Calculated properties

Task: estimate the PBEsol result for Rh4NiCu5 in P3m1 ((0001) plane strained biaxially by -0.5%) (remark: doubtful).
Answer: electronic density of states near the Fermi level (within about 0.2 eV) 1.016 states/eV per atom

Q: What does WC give for Cd4SSe2Te in I-4m2?
A: The electronic density of states near the Fermi level (within about 0.2 eV) is 0.332 states/eV per atom.

Q: What does WC give for Hf4C2GeZn in P-6m2?
A: The electronic density of states near the Fermi level (within about 0.2 eV) is 0.463 states/eV per atom.

Q: What does r²SCAN give for TiS in P-6m2 (pressure: 16 GPa)?
A: The electronic density of states near the Fermi level (within about 0.2 eV) is 0.139 states/eV per atom.

Task: estimate the rMS-RPBEl result for TiC in P63/mmc (pressure: 6 GPa).
Answer: electronic density of states near the Fermi level (within about 0.2 eV) 0.245 states/eV per atom and avg. Fermi velocity v_F 4.486 10⁵ m/s

Q: What does LDA give for VFeIrNi in Pmmm ((001) plane strained biaxially by -1%) (remark: doubtful)?
A: The electronic density of states near the Fermi level (within about 0.2 eV) is 0.734 states/eV per atom, the avg. Fermi velocity v_F is 2.994 10⁵ m/s, the degree of spin polarisation around E_F is -23.58 % and the maximum local spin moment is 1.716 Bohr magnetons.

Q: What does r²SCAN give for GeSiC in Ima2 (pressure: 3 GPa)?
A: The electronic density of states near the Fermi level (within about 0.2 eV) is 0.339 states/eV per atom.

Q: What does PBEsol give for CoCu3Al4 in P4/mmm?
A: The electronic density of states near the Fermi level (within about 0.2 eV) is 0.333 states/eV per atom, the degree of spin polarisation around E_F is -8.26 % and the maximum local spin moment is 0.287 Bohr magnetons.

Task: estimate the SCAN result for MnPt6Zn in P4/mmm.
Answer: electronic density of states near the Fermi level (within about 0.2 eV) 0.649 states/eV per atom, degree of spin polarisation around E_F 16.97 % and maximum local spin moment 4.026 Bohr magnetons

Task: estimate the OFR2 result for Co4Cu3Pd in P-6m2.
Answer: electronic density of states near the Fermi level (within about 0.2 eV) 0.802 states/eV per atom, degree of spin polarisation around E_F -62.67 % and maximum local spin moment 1.782 Bohr magnetons

Task: estimate the r²SCAN result for Ta4VMn5 in P4/mmm ((001) biaxial strain, ε_∥ = +2%, ε_⊥ = 0).
Answer: electronic density of states near the Fermi level (within about 0.2 eV) 0.260 states/eV per atom, E_strained − E_unstrained 20.23 meV atom⁻¹ and average in-plane stress (tensile positive) 11.33 GPa

Task: estimate the r²SCAN result for La4Ir3Ge in Pmm2 (pressure: 4.5 GPa).
Answer: electronic density of states near the Fermi level (within about 0.2 eV) 0.511 states/eV per atom

Q: What does LDA+SOC give for UCoAs2 in P4/nmm (remark: doubtful)?
A: The electronic density of states near the Fermi level (within about 0.2 eV) is 1.597 states/eV per atom, the maximum local spin moment is 0.778 Bohr magnetons and the maximum absolute m_orb over all atomic sites is 1.201 Bohr magnetons.

Q: What does LDA give for VNi in Pm-3m?
A: The electronic density of states near the Fermi level (within about 0.2 eV) is 1.972 states/eV per atom, the avg. Fermi velocity v_F is 2.408 10⁵ m/s, the degree of spin polarisation around E_F is 7.76 % and the maximum local spin moment is 0.496 Bohr magnetons.

Task: estimate the PBEsol result for L12 Fe3Pt in Pm-3m (+1% biaxial strain in the (111) plane, other dimensions held).
Answer: electronic density of states near the Fermi level (within about 0.2 eV) 1.110 states/eV per atom, avg. Fermi velocity v_F 3.141 10⁵ m/s, degree of spin polarisation around E_F -54.11 %, maximum local spin moment 2.733 Bohr magnetons, E_strained − E_unstrained 2.723 meV atom⁻¹ and average in-plane stress (tensile positive) 4.265 GPa
Experimentally, unstrained Fe3Pt (Pm-3m) has an ordered moment of 2.7 μB (for Fe).

Q: What does PBEsol give for PdNi2Cu2In in P3m1?
A: The electronic density of states near the Fermi level (within about 0.2 eV) is 0.589 states/eV per atom.

Task: estimate the GW (G0W0@PBEsol) result for L10 VRh.
Answer: electronic density of states near the Fermi level (within about 0.2 eV) 1.032 states/eV per atom and avg. Fermi velocity v_F 4.353 10⁵ m/s

Task: estimate the LDA result for WTi2O6 in P-31m.
Answer: electronic density of states near the Fermi level (within about 0.2 eV) 0.849 states/eV per atom, degree of spin polarisation around E_F 3.46 % and maximum local spin moment 0.159 Bohr magnetons

Q: What does LDA give for Co2GaGe in Fm-3m (+0.75% uniaxial deformation along [111])?
A: The electronic density of states near the Fermi level (within about 0.2 eV) is 0.673 states/eV per atom, the avg. Fermi velocity v_F is 2.998 10⁵ m/s, the degree of spin polarisation around E_F is -1.96 % and the maximum local spin moment is 0.434 Bohr magnetons.

Q: What does rev-vdW-DF2 give for rock-salt TaC in Fm-3m (-3.6% biaxial strain in the (111) plane)?
A: The electronic density of states near the Fermi level (within about 0.2 eV) is 0.290 states/eV per atom, the avg. Fermi velocity v_F is 10.05 10⁵ m/s, the E_strained − E_unstrained is 63.30 meV atom⁻¹ and the average in-plane stress (tensile positive) is -26.71 GPa.

Q: What does LDA give for TiPtGa in P63/mmc?
A: The electronic density of states near the Fermi level (within about 0.2 eV) is 0.618 states/eV per atom.

Task: estimate the BEEF-vdW result for Pt2PbGa2 in P63/mmc (keeping the Pt2PbSi2 lattice).
Answer: electronic density of states near the Fermi level (within about 0.2 eV) 0.363 states/eV per atom

Q: What does r²SCAN give for HfTiMoPd in P4mm?
A: The electronic density of states near the Fermi level (within about 0.2 eV) is 0.626 states/eV per atom and the avg. Fermi velocity v_F is 3.970 10⁵ m/s.

Q: What does r²SCAN give for Hf5MoCo4 in P4/mmm?
A: The electronic density of states near the Fermi level (within about 0.2 eV) is 0.572 states/eV per atom, the degree of spin polarisation around E_F is 31.49 %, the VRH shear modulus G is 76.83 GPa, the Hill Young's modulus E_H is 197.6 GPa, the single-crystal elastic constant C11 is 259.7 GPa and the single-crystal elastic constant C12 is 110.4 GPa.

Q: What does PBEsol give for Mo4CoRh in F-43m?
A: The electronic density of states near the Fermi level (within about 0.2 eV) is 0.871 states/eV per atom, the degree of spin polarisation around E_F is -1.19 %, the VRH shear modulus G is 84.86 GPa, the Hill Young's modulus E_H is 226.4 GPa, the single-crystal elastic constant C11 is 322.6 GPa and the single-crystal elastic constant C12 is 179.4 GPa.

Q: What does LDA give for NbMoTe4 in Amm2?
A: The electronic density of states near the Fermi level (within about 0.2 eV) is 0.603 states/eV per atom.

Task: estimate the HSE06 result for ordered Ta0.4Nb0.6 in I4/mmm (keeping the Ta2Mo3 lattice).
Answer: electronic density of states near the Fermi level (within about 0.2 eV) 1.030 states/eV per atom, VRH shear modulus G 61.54 GPa, Hill Young's modulus E_H 171.5 GPa, single-crystal elastic constant C11 378.1 GPa, single-crystal elastic constant C12 206.3 GPa and single-crystal elastic constant C13 213.4 GPa

Task: estimate the PBEsol+U result for La3Pt2AuIn3 in P-62m.
Answer: electronic density of states near the Fermi level (within about 0.2 eV) 0.653 states/eV per atom

Q: What does mTASK give for GaB2As2Sb in Imm2 ((100) plane strained biaxially by +0.5%)?
A: The electronic density of states near the Fermi level (within about 0.2 eV) is 0.046 states/eV per atom.

Task: estimate the WC result for Hf2GaC in R3m (pressure: 8 GPa) (remark: doubtful: the average over energy may be far from the value at the Fermi level itself, and can even change the other way).
Answer: electronic density of states near the Fermi level (within about 0.2 eV) 0.282 states/eV per atom

Task: estimate the LDA result for cubic perovskite BaNbO3.
Answer: electronic density of states near the Fermi level (within about 0.2 eV) 0.234 states/eV per atom

Q: What does GAM give for Mn3Fe3Pt2Ni2 in P4mm (pressure: 1.5 GPa)?
A: The electronic density of states near the Fermi level (within about 0.2 eV) is 0.658 states/eV per atom, the degree of spin polarisation around E_F is -38.57 % and the maximum local spin moment is 3.789 Bohr magnetons.